Calculated properties

At the DFT (PBEsol) level, the nickel cobalt silicide NiCoSi4 (space group P4/mmm, #123) shows a formation energy of -0.56 eV per atom.

At the PBE+D3 level, the potassium tin telluride K2SnTe3 (space group Cmce, #64) ((010) in-plane biaxial strain of -1.5%) shows an energy relative to the unstrained cell of 1.885 meV/atom and a mean in-plane stress, positive in tension of -0.569 GPa.

According to PET-OMat-S (machine-learned potential), the magnesium manganese oxide MgMnO3 (space group I4/mcm, #140) has a highest zone-centre vibration of the computed cell of 790.2 cm⁻¹.

According to DFT (PBEsol), cubic barium titanium oxide ((001) in-plane biaxial strain of -1.2%) has an energy relative to the unstrained cell of 4.391 meV/atom and a mean in-plane stress, positive in tension of -4.524 GPa.

According to PBE+U, Rb2MgFe3F12 (space group C2/m) has a volume of 16.1 Å³ per atom.

At the DFT (PBE) level, CsCl-type caesium auride shows a mean electronic relative permittivity of 4.974.

According to DFT-LDA, AgAuNi4Sn4 (space group Pm) (+2.4% uniaxial strain along [010]) has a lattice constant a of 5.212 Å, a lattice constant b of 4.314 Å, a lattice constant c of 7.231 Å, a density of 10.36 g/cm³, a mean distance to the nearest neighbour of 2.538 Å and a shortest distance from Ni to its first shell of neighbours of 2.460 Å.

According to DFT (PBE), GeSiO4 (space group P63) has a volume of 17.0 Å³ per atom.

At the rigid-ion Morse (force field) level, ordered Zr0.5Ti0.5O2 (space group Cm, #8) ((001) in-plane biaxial strain of +3%) (remark: doubtful) shows an energy relative to the unstrained cell of 23.39 meV/atom and a mean in-plane stress, positive in tension of 8.428 GPa.

At the r2SCAN meta-GGA level, Bi3AsSeTe5 (space group Cm, #8) shows a density of 7.045 g/cm³, a mean distance to the nearest neighbour of 2.936 Å, a lattice constant a of 21.03 Å, a lattice constant b of 4.286 Å, a lattice constant c of 7.474 Å and a β of the conventional cell of 96.92 °.

At the DFT (PBEsol) level, B2 AlRh shows a bulk modulus of 209 GPa.

At the RPBE level, intermetallic NaLiHg (space group P-6m2, #187) shows a formation energy of -0.23 eV per atom.

According to rev-vdW-DF2, intermetallic Ca2GaPb (space group Amm2, #38) has a formation energy of -0.51 eV per atom.

At the PBE+D3(BJ) level, the tin zinc oxide Sn7ZnO8 (space group Pmm2, #25) shows an electron effective mass of 0.35 electron masses.

According to rev-vdW-DF2, ScAlO3 (scandium orthoaluminate) (space group R32, #155) (ε_[0001] = +1.5%, uniaxial) has a calculated smallest direct gap of 4.550 eV.

At the PET-OMat-S (machine-learned potential) level, the hafnium titanium chromium carbide Hf2Ti2CrC5 (space group R-3m, #166) shows a lowest optical phonon at the zone centre (negative if imaginary) of 79.36 cm⁻¹.

At the DFT (PBE) level, the tin hafnium oxide SnHfO3 (space group Pm-3m, #221) shows a volume of 14.1 Å³ per atom.

According to DFT (PBEsol), a free-standing 2D crystal of SnO2 (stannic oxide) (+2% in-plane uniaxial strain perpendicular to the shortest lattice vector, other dimensions fixed) has an electron affinity of 5.64 eV.

According to PBE+U, normal spinel manganese gallium oxide has a volume of 11.3 Å³ per atom.

At the DFT-LDA level, ordered Ge0.625Si0.375 (space group Cm, #8) ((001) in-plane biaxial strain of +1%) shows an energy relative to the unstrained cell of 2.187 meV/atom and a mean in-plane stress, positive in tension of 1.625 GPa.

At the DFT (PBE) level, PbF2 (space group Fm-3m) shows a static dielectric constant of 34.9. As measured, it has a static permittivity of 29.3 (cubic, temperature doubtful, printed as about 20 K).

At the DFT-LDA level, orthorhombic nickel monogermanide (space group Pnma, #62) (ε_[001] = -0.5%, uniaxial) shows a density of states within about 0.2 eV of the Fermi level of 0.287 states/eV per atom, an energy relative to the unstrained cell of 0.132 meV/atom and a uniaxial stress, positive in tension of -0.605 GPa.

According to DFT (PBE), ordered CuAl0.5Ga0.5O2 (space group P-3m1, #164) has an electron effective mass of 0.51 electron masses.

At the DFT (PBE) level, La2Ni8AlGa (space group P-6m2) shows a density of states within about 0.4 eV of the Fermi level of 0.672 states/eV per atom.

At the DFT (PBE) level, β-ZrPt shows a density of 12.63 g/cm³, a mean distance to the nearest neighbour of 2.902 Å, a lattice constant a of 3.351 Å and a mean distance from the Zr site to its 8 nearest neighbours of 2.902 Å. In the lab, ZrPt (Pm-3m) shows a = 3.31 Å (diffraction).

At the HSE06@PBE level, Ta2O5 (space group I4/mmm) shows a calculated smallest direct gap of 3.460 eV. In the lab, Ta2O5 (Amm2) shows a band gap of 4.0 eV (powder, diffuse reflectance).

According to DFT (PBE), a sheet of MoReS4 has a density of states within about 0.2 eV of the Fermi level of 0.545 states/eV per atom.

According to DFT (PBE), NiAl4 (space group C2/m) (at 5 GPa) has a volume of 14.0 Å³ per atom.

According to rev-vdW-DF2, the tantalum vanadium carbide Ta2VC3 (space group Immm, #71) ((100) in-plane biaxial strain of -0.75%) has a density of states within about 0.2 eV of the Fermi level of 0.408 states/eV per atom.

At the DFT (PBE) level, the vanadium tantalum molybdenum phosphide V2TaMoP4 (space group P-6m2, #187) ((0001) in-plane biaxial strain of -1%) shows a density of states within about 0.4 eV of the Fermi level of 0.402 states/eV per atom, an energy relative to the unstrained cell of 2.551 meV/atom and a mean in-plane stress, positive in tension of -2.795 GPa.

At the PET-OMat-S (machine-learned potential) level, the potassium erbium iodide K3ErI6 (space group Fm-3m, #225) shows a volume of 51.1 Å³ per atom.

At the PET-OMat-S (machine-learned potential) level, ordered Ga0.4Al0.6P0.2Sb0.8 (space group R3m, #160) ((0001) in-plane biaxial strain of -1%) shows a volume of 27.7 Å³ per atom.